Calculated properties

[hybrid DFT (HSE06)] ordered ZnS₀.₅Se₀.₅ (space group Pmc2₁), substitutional Cu impurity at the Zn site (site 3 of 4), 1/16 substitution: calculated max. energy gap near EF = 2.197 eV, calculated gap between the highest occupied and lowest unoccupied levels = 0.000 eV
[hybrid DFT (HSE06)] M'-TaLuO₄, substitutional Pd impurity at the Lu site, 1/4 substitution: calculated max. energy gap near EF = 1.776 eV, calculated gap between the highest occupied and lowest unoccupied levels = 1.539 eV, M_tot per cell = 1 μ_B, maximum local spin moment = 0.642 μ_B
[hybrid DFT (HSE06)] Sr₂ZnPBi (space group Cmc2₁), substitutional Te impurity at the P site, 25% Te doping: calculated max. energy gap near EF = 0.346 eV, calculated gap between the highest occupied and lowest unoccupied levels = 0.000 eV
[hybrid DFT (HSE06)] CuScBaS₃ (space group Cmcm): calculated max. energy gap near EF = 1.786 eV, calculated gap between the highest occupied and lowest unoccupied levels = 1.786 eV; vs measured: optical gap = 2.06 eV (at an unstated temperature, by diffuse reflectance, on a powder)
[HISS] Ag2HgGeSTe3 (space group Cm), Se substituting for S, 1 in 4: calculated max. energy gap near EF = 0.818 eV, calculated gap between the highest occupied and lowest unoccupied levels = 0.818 eV
[MS0] ordered MgIn₀.₅Al₁.₅O₄ (space group C2/m), neutral Al vacancy (6-fold site), 28-atom host supercell: calculated max. energy gap near EF = 3.382 eV, calculated gap between the highest occupied and lowest unoccupied levels = 0.208 eV
[HSE06+D3(BJ)] ordered Sn₀.₅Ge₀.₅S₀.₅Se₁.₅ (space group P3m1), substitutional In impurity at the Ge site (next to 6 Se), 1/6 substitution: calculated max. energy gap near EF = 0.661 eV, calculated gap between the highest occupied and lowest unoccupied levels = 0.000 eV
[PBE0] hexagonal GaYO₃ (space group P6₃cm), substitutional Re impurity at the Ga site, 1/6 substitution (remark: doubtful: the moment doesn't fit the electron count, so bands are partly filled on this k-mesh): calculated max. energy gap near EF = 1.809 eV, calculated gap between the highest occupied and lowest unoccupied levels = 0.000 eV, M_tot per cell = 3 μ_B, maximum local spin moment = 2.589 μ_B
[DFT-PBEsol] ordered Ga₀.₅Al₁.₅BP₃ (space group C2): calculated max. energy gap near EF = 0.690 eV, calculated gap between the highest occupied and lowest unoccupied levels = 0.690 eV
[DSH] Ga₂SSe₂ (space group Imm2), neutral Ga vacancy, 45-atom host supercell (remark: doubtful): calculated max. energy gap near EF = 1.245 eV
[hybrid DFT (HSE06)] Zn₂Ba₂AsSbF₂ (space group P4mm), neutral Sb vacancy, 32-atom host supercell: calculated max. energy gap near EF = 0.791 eV, calculated gap between the highest occupied and lowest unoccupied levels = 0.000 eV
[hybrid DFT (HSE06)] Rb4MnBr6 (space group R-3c): calculated max. energy gap near EF = 4.483 eV, calculated gap between the highest occupied and lowest unoccupied levels = 4.483 eV, maximum local spin moment = 4.578 μ_B
[r2SCAN+D3(BJ)] ordered Hf₀.₅Zr₀.₅S₁.₇₅Se₀.₂₅ (space group P3m1): calculated max. energy gap near EF = 0.792 eV, calculated gap between the highest occupied and lowest unoccupied levels = 0.792 eV
[hybrid DFT (HSE06)] ordered Cd₀.₅Hg₀.₅S (space group I4̄2d): calculated max. energy gap near EF = 1.238 eV, calculated gap between the highest occupied and lowest unoccupied levels = 1.238 eV
[DFT (r2SCAN)] Mg2PN3 (space group Cmc21), Pd substituting for Mg, 1 in 12 (remark: doubtful): calculated max. energy gap near EF = 2.135 eV; vs measured: undoped Mg2PN3 (Cmc21): band gap = 5.3 eV (powder, N K-edge X-ray emission and absorption spectroscopy)
[DFT (r2SCAN)] Al₅InP₅Sb (space group Cm), substitutional Ge impurity at the P site (site 2 of 5), 1/15 substitution: calculated max. energy gap near EF = 0.772 eV, calculated gap between the highest occupied and lowest unoccupied levels = 0.000 eV